Computed values

DFT-r2SCAN predicts that U2RhC2 (space group I4/mmm) has a N(E) within ~0.2 eV of E_F of 0.793 states/eV per atom, a spin polarisation near the Fermi level of 74.24 % and a largest atomic spin magnetic moment of 1.175 μ_B.

rVV10 predicts that C2H7N3O2 (space group P-1) (pressurized to 4 GPa) has a V/N of 7.0 Å³/atom. Experiment gives C2H7N3O2 (P-1) at ambient pressure a volume of 7.98 Å³/atom (293 K, diffraction).

DFT-HSE06 predicts that Al3Sc2In2N7 (space group I4/mmm) (-0.75% biaxial strain in the (001) plane) has a computed min. direct gap of 1.887 eV.

WC predicts that MnFeSn2 (space group P4/mmm) (remark: not the ground state; doubtful: it includes the strain energy of another functional's geometry) has a ΔE_f of 0.29 eV atom⁻¹.

HISS+SOC predicts that NiPdGe2 (space group P21/m) has a N(E) within ~0.2 eV of E_F of 0.228 states/eV per atom.

DFT-PBEsol gives WMo2 (space group P-1) (pressurized to 10 GPa) a N(E) within ~0.2 eV of E_F of 0.565 states/eV per atom.

DFT-r2SCAN predicts that Ti2Cu3 (space group I4/mmm) (+0.5% biaxial strain parallel to (001)) (remark: doubtful) has a strain energy per atom of 0.380 meV per atom and a mean in-plane normal stress in the tension-positive convention of 0.683 GPa.

SG4 gives SrLaZn2Si2 (space group P-3m1) a lowest optical phonon frequency at Γ (imaginary shown as negative) of 96.57 cm^-1.

DFT-r2SCAN predicts that RbLiH2Br2Cl2 (space group C2) (ordered, space group C2, 22% unlike pairs) has a total energy with respect to the C2 configuration with 67% unlike-atom pairs of 8.770 meV per atom.

DFT-r2SCAN gives Mo3CrAl2C2 (space group P3m1) a lattice parameter a of 2.969 angstrom, a lattice constant c of 13.28 angstrom, a mass density of 6.841 g/cm3, an average nearest-neighbor distance of 2.231 angstrom, a minimum first-shell coordination distance d_min of C of 1.981 angstrom and a longest C–X distance (X = first-shell neighbor) of 2.117 angstrom.

r²SCAN+D3(BJ) predicts that 1T-hafnium diselenide (space group P-3m1) ([11-20], [1-100] shear strain component = +2.25%) has a strain energy per atom of 2.041 meV per atom and a shear component of the stress tensor of 1.159 GPa.

PET-OMAD-S+D3(BJ) (machine-learned potential) predicts that indium monosulfide (InS) (space group P63/mmc) (pressurized to 4 GPa) has a V/N of 22.8 Å³/atom. Measurements on InS (Pnnm) at ambient pressure find a volume of 23.29 Å³/atom (diffraction).

PET-OMat-S (machine-learned potential) predicts that BaMoSbO6 (space group P-31c) has a V/N of 16.3 Å³/atom.

PET-OMat-S (machine-learned potential) predicts that Zr2TiRh3 (space group Immm) has a ΔE_f of -0.81 eV atom⁻¹.

DFT (LDA) predicts that HfTaS3Te (space group P3m1) (remark: doubtful: it includes the strain energy of another functional's geometry) has a ΔE_f of -1.16 eV atom⁻¹.

DFT-r2SCAN predicts that iron telluride (FeTe) (space group Fm-3m) (remark: not the ground state) has a N(E) within ~0.2 eV of E_F of 2.254 states/eV per atom, an average Fermi velocity of 1.827 10⁵ m/s, a spin polarisation near the Fermi level of -79.99 % and a largest atomic spin magnetic moment of 3.214 μ_B. When FeTe (P4/nmm) is measured, the ordered moment is 2 μB (for Fe, approximate, slightly off-stoichiometric).

DFT-r2SCAN gives NbVB2 (space group P-1) a N(E) within ~0.4 eV of E_F of 0.287 states/eV per atom and a ΔE relative to the Amm2 configuration of 18.00 meV per atom.

DFT-r2SCAN gives SrPbHf2O6 (space group Imm2) (-1.5% biaxial strain parallel to (100)) a median energy of optical excitations of 7.681 eV, a strain energy per atom of 7.302 meV per atom and a mean in-plane normal stress in the tension-positive convention of -5.615 GPa.

DFT-PBEsol predicts that La2AlGaO6 (space group R-3) has a median energy of optical excitations of 8.587 eV.

DFT-r2SCAN gives Ti2NbCu6Al3 (space group P4/mmm) (-0.5% biaxial strain parallel to (001)) (remark: doubtful) a V/N of 13.6 Å³/atom.

DFT-HSE06 predicts that potassium cyanide (KCN) (space group Cc) (pressurized to 1.5 GPa) has a computed band gap of 6.58 eV.

DFT-PBEsol predicts that Ti3NiGe2Si2 (space group Pmm2) has a V/N of 14.5 Å³/atom.

DD-r²SCANH gives Cs2SnCl4I2 (space group I4/mmm) a computed band gap of 3.50 eV.

DFT (LDA) gives Li2TlGaSe4 (space group Aem2) (remark: doubtful: it includes the strain energy of another functional's geometry) a ΔE relative to the I-4 configuration of 29.26 meV per atom.